Computed values

[DFT-PBEsol] Fr2WOCl5 (I4mm), +1% biaxial strain in the (001) plane: calculated energy gap = 0.00 eV
[DFT (r2SCAN)] Sc3PdGa3Ge2 (P-62m): enthalpy of formation = -0.78 eV atom⁻¹
[DFT (r2SCAN)] cubic boron monoarsenide (remark: without LO-TO splitting): highest phonon wavenumber at q = 0 (without LO–TO splitting) = 699 1/cm [measured: highest zone-centre phonon = 698 cm⁻¹ (zinc blende, single crystal, 294 K, Raman spectroscopy)]
[DFT (LDA)] Rb2Mg2H4ClF (I4/mmm): enthalpy of formation = -1.00 eV atom⁻¹
[r2SCAN+SOC] trirutile-type MgBi2O6, +0.5% biaxial strain in the (001) plane: E_strain = 0.429 meV per atom, avg. in-plane stress (+ = tension) = 1.080 GPa
[WC] Cs2PtF4Cl2 (I4/mmm), -2% uniaxial strain along [001]: atomic volume = 20.8 A^3/atom
[PBEsol+SOC] TiIrRhIn (I-4m2): density of states N(E) averaged over approximately EF ± 0.2 eV = 0.314 states/eV per atom, mean Fermi speed = 5.932 10⁵ m/s
[DFT (LDA)] MgZrIrTl (F-43m): atomic volume = 17.4 A^3/atom
[hybrid DFT (HSE06)] VNbC2 (R-3m) (remark: doubtful: it includes the strain energy of another functional's geometry): enthalpy of formation = -0.57 eV atom⁻¹
[hybrid DFT (HSE06)] NiSn (P63/mmc) (remark: without LO-TO splitting): highest phonon wavenumber at q = 0 (without LO–TO splitting) = 264 1/cm
[hybrid DFT (HSE06)] MgCuIn (I4mm) (remark: doubtful): mean Fermi speed = 12.26 10⁵ m/s
[DFT-PBEsol] CaHfN2 (I-42d): mh* (harmonic average over directions) = 1.222 m_e, VRH shear modulus G = 26.97 GPa, Young's modulus E in the Hill approximation = 73.09 GPa, elastic constant C11 = 204.6 GPa, elastic constant C12 = 75.53 GPa